Simulation summary

- YZr2N3 (space group I4/mmm), +0.5% biaxial strain in the (001) plane: WC theoretical bandgap 0.00 eV
- ZrTi2Se6 (space group R-3), +4.5% biaxial strain in the (0001) plane: rVV10 average volume per atom 25.1 Å^3/atom
- SrTaO3 (space group P4/mbm): N12 bulk modulus 187 GPa
- La2Au (space group Fm-3m, no. 225): DFT-PBEsol average volume per atom 31.9 Å^3/atom
- HgSn4SeTe4 (space group I4mm, no. 107): DFT-HSE06 theoretical bandgap 0.00 eV
- Ba2OTe (space group P4/nmm): DFT-HSE06 theoretical bandgap 2.65 eV; vs measured: band gap = 2.93 eV (single crystal, optical absorption edge)
- Sc3Te2Se (space group P-3m1, no. 164): DFT-HSE06 formation enthalpy -1.40 eV per atom
- In4GaAl3As8 (space group P-4m2): DFT-HSE06 theoretical direct band gap 1.256 eV
- ZnCd2Te3 (space group Cmc21, no. 36): DFT-r2SCAN average distance between Cd and its 4 nearest neighbours 2.839 Å
- CrB4 (chromium tetraboride) (space group Immm, no. 71), +1.6% biaxial strain in the (001) plane, other dimensions held: DFT-HSE06 wavenumber of the lowest-lying optical phonon at the Brillouin zone centre (negative if imaginary) 337.9 cm^-1
- BaPdGe2 (space group R-3m, no. 166): PET-OMat-S (machine-learned potential) elastic stiffness c44 33.47 GPa, Hill-averaged Poisson ratio 0.342, longitudinal wave velocity of the polycrystalline aggregate 3.616 km/s, polycrystalline transverse sound velocity 1.770 km/s, Debye temperature from elastic constants 203.4 K
- PdCuO2 (space group R-3m): DFT-PBEsol (remark: without LO-TO splitting) ω_max(Γ) 597 cm^-1
- Hf2AuB2 (space group Cmmm): r²SCAN+SOC theoretical bandgap 0.00 eV
- YSc2AlN4 (space group Pmmm, no. 47): PET-OMAD-S (machine-learned potential) average volume per atom 11.3 Å^3/atom
- K2HfH6 (space group P-62m, no. 189): PET-MAD-S 1.6 (machine-learned potential) wavenumber of the lowest-lying optical phonon at the Brillouin zone centre (negative if imaginary) 90.12 cm^-1
- Sr3SSe2 (space group P-3m1): DFT-HSE06 theoretical bandgap 3.16 eV
- HfZrCoNi (space group Amm2): SevenNet-0 (machine-learned potential) wavenumber of the lowest-lying optical phonon at the Brillouin zone centre (negative if imaginary) 84.08 cm^-1
- K4Be4AsP3 (space group Imm2, no. 44): PET-MAD-S 1.6 (machine-learned potential) average volume per atom 21.2 Å^3/atom
- B3Al2As4Sb (space group R3m, no. 160): DFT-PBEsol (remark: without LO-TO splitting) ω_max(Γ) 651 cm^-1
- Ga2Al4N5P (space group P3m1, no. 156), +2.25% biaxial strain in the (11-20) plane: DFT-HSE06 average volume per atom 12.4 Å^3/atom
- Ga2AlP2As (space group P-3m1, no. 164): LDA (VWN) density of states within about 0.2 eV of the Fermi energy 0.433 states/eV per atom
- Pd4InGaAl4 (space group C2/m), -3% uniaxial strain along [001]: DFT-HSE06 density of states within about 0.2 eV of the Fermi energy 0.213 states/eV per atom, E(ε) − E(0) 7.359 meV per atom, uniaxial stress (tension positive) -4.821 GPa
- CsNa2BiBr6 (space group R3, no. 146), +2.4% biaxial strain in the (0001) plane: DFT-r2SCAN lattice strain Δd/d0 of the (0001) planes -2.201 %
- Pd6InSb (space group P-6m2, no. 187): DFT-r2SCAN unit cell dimension a 5.680 Å, c-axis lattice parameter 4.596 Å, crystal density 11.32 g/cm3, nearest-neighbor distance averaged over all atoms 2.822 Å